- TiGe2O6 (C2): DFT-PBEsol energy of formation -2.15 eV per atom
- lithium cyanamide (I4/mmm): MACE-MPA-0 (machine-learned potential) energy of formation -0.76 eV per atom
- Ba4ZnCd3O4Se4 (Pm): DFT-r2SCAN energy of formation -1.77 eV per atom
- Sn2Ge3Se2Te2S (Cm): revTPSS (remark: doubtful: it includes the strain energy of another functional's geometry) energy of formation -0.26 eV per atom
- Hf2CH (R-3m): SevenNet-l3i5 (machine-learned potential) energy of formation -0.69 eV per atom
- Al3Se2S, nanosheet: PET-OMat-S (machine-learned potential) energy of formation -0.77 eV per atom
- wurtzite gallium arsenide: DFT-PBEsol (remark: doubtful: it includes the strain energy of another functional's geometry) energy of formation -0.29 eV per atom [measured: GaAs (F-43m): formation enthalpy -17 kcal/mol (298 K)]
- HfPt3S3Se5 (Pm): r2SCAN+D3(BJ) energy of formation -0.75 eV per atom
- half-Heusler MgNiBi: DFT-PBE energy of formation -0.21 eV per atom
- roquesite (copper indium sulfide): PET-MAD-S 1.6+D3(BJ) (machine-learned potential) energy of formation -0.69 eV per atom [measured: formation enthalpy -221.7 kJ/mol]
- zinc telluride (F-43m): DFT-PBE energy of formation -0.47 eV per atom [measured: formation enthalpy -120 kJ/mol, or -0.624 eV/atom (zincblende (B3), 298 K)]
- CdZnSeTe (P3m1): PBE+D3(BJ) (remark: doubtful: it includes the strain energy of another functional's geometry) energy of formation -0.47 eV per atom
- Hf2Sn2S3Te4Se (Pm): revPBE (remark: doubtful: it includes the strain energy of another functional's geometry) energy of formation -0.65 eV per atom
- Hf2Ti2NbC4N (Imm2): DFT (LDA) (remark: doubtful: it includes the strain energy of another functional's geometry) energy of formation -1.21 eV per atom
- Zn3CdO4 (Pm-3m): DFT-PBEsol energy of formation -1.19 eV per atom
- Sn3S2Se4 (Cm): MACE-MPA-0+D3(BJ) (machine-learned potential) energy of formation -0.45 eV per atom
- CoNiAs2 (P-3m1): DFT-PBEsol (remark: doubtful: it includes the strain energy of another functional's geometry) energy of formation -0.23 eV per atom
- CsICl2 (R-3m): DFT (LDA) energy of formation -1.45 eV per atom [measured: formation enthalpy -511 kJ/mol (powder, reaction calorimetry with aqueous silver nitrate)]
- Ti3Zr2N5 (C2/m): LAK (remark: doubtful: it includes the strain energy of another functional's geometry) energy of formation -1.74 eV per atom
- MoTe2 (P21/m): rev-vdW-DF2 energy of formation -0.21 eV per atom [measured: formation enthalpy -84 kJ/mol (powder, 298.15 K, quoted from O'Hare and Hope)]
- BaPbZr2O6 (Pmm2): MACE-MPA-0 (machine-learned potential) energy of formation -2.98 eV per atom
- Ga2Al3P2As3 (Imm2): PET-OMAD-S+D3(BJ) (machine-learned potential) energy of formation -0.37 eV per atom
- Ti4InC2Sb (P-6m2): DFT (LDA) (remark: doubtful: it includes the strain energy of another functional's geometry) energy of formation -0.76 eV per atom
- ilmenite CdTiO3 (R-3): AM05 (remark: doubtful: it includes the strain energy of another functional's geometry) energy of formation -2.25 eV per atom [measured: formation enthalpy -1231 kJ/mol (298 K, Barin's thermochemical tables)]